Within r2SCAN, Zr3AuIn2 in P4/mmm is found to have a bulk elastic modulus of 111 GPa.
Within r2SCAN, NiBaGe in P213 is found to have a bulk elastic modulus of 63 GPa.
Within r2SCAN, Rh6Y5Ca in Immm is found to have a bulk elastic modulus of 109 GPa.
Within r2SCAN+U, Sr3NiInO6 in C2/c is found to have a bulk elastic modulus of 119 GPa.
RbLi2F3 in I4/mmm was studied in r2SCAN, where its bulk elastic modulus equals 52 GPa.
Within r2SCAN+U, Ba2NiTaO6 in Fm-3m is found to have a bulk elastic modulus of 137 GPa.
Within r2SCAN+rVV10, MgY2Te4 in C2/m is found to have a bulk elastic modulus of 40 GPa.
Within r2SCAN, Co4FeSc in F-43m is found to have a bulk elastic modulus of 166 GPa.
magnesium selenide in P63/m was studied in r2SCAN+rVV10, where its bulk elastic modulus equals 37 GPa. Measurements on MgSe (Fm-3m) find a bulk modulus of 62.8 GPa (powder, energy-dispersive X-ray diffraction under pressure).
Within r2SCAN, PtIr3Ge4 in Pm is found to have a bulk elastic modulus of 184 GPa.
Within r2SCAN, Li2Sb in P-62c is found to have a bulk elastic modulus of 32 GPa.
Within r2SCAN+rVV10, ordered Cd0.5Zn0.5Te in Cm is found to have a bulk elastic modulus of 47 GPa.
Within r2SCAN, In2Al4O9 in P-3c1 is found to have a bulk elastic modulus of 224 GPa.
iron trialuminide in Cmcm was studied in r2SCAN, where its bulk elastic modulus equals 117 GPa.
Within r2SCAN, Al6CoSi2 in P-62m is found to have a bulk elastic modulus of 104 GPa.
Within r2SCAN, InCu2Se2S in Cc is found to have a bulk elastic modulus of 70 GPa.
Within r2SCAN, Pd9TiSc2 in P4/mmm is found to have a bulk elastic modulus of 170 GPa.
Bi12InRh4 in Im-3 was studied in r2SCAN+rVV10, where its bulk elastic modulus equals 83 GPa.
La4Sb2PTe in P2/m was studied in r2SCAN+rVV10, where its bulk elastic modulus equals 64 GPa.
Al2AuAgO4 in P-6m2 was studied in r2SCAN, where its bulk elastic modulus equals 184 GPa.
Sr4InGe3 in Pmm2 was studied in r2SCAN, where its bulk elastic modulus equals 39 GPa.
Within r2SCAN, FeCo7 in Cmmm is found to have a bulk elastic modulus of 207 GPa.
Ga5PtY3 in P-62m was studied in r2SCAN, where its bulk elastic modulus equals 96 GPa.
Rh5HfY4 in P4/mmm was studied in r2SCAN, where its bulk elastic modulus equals 128 GPa.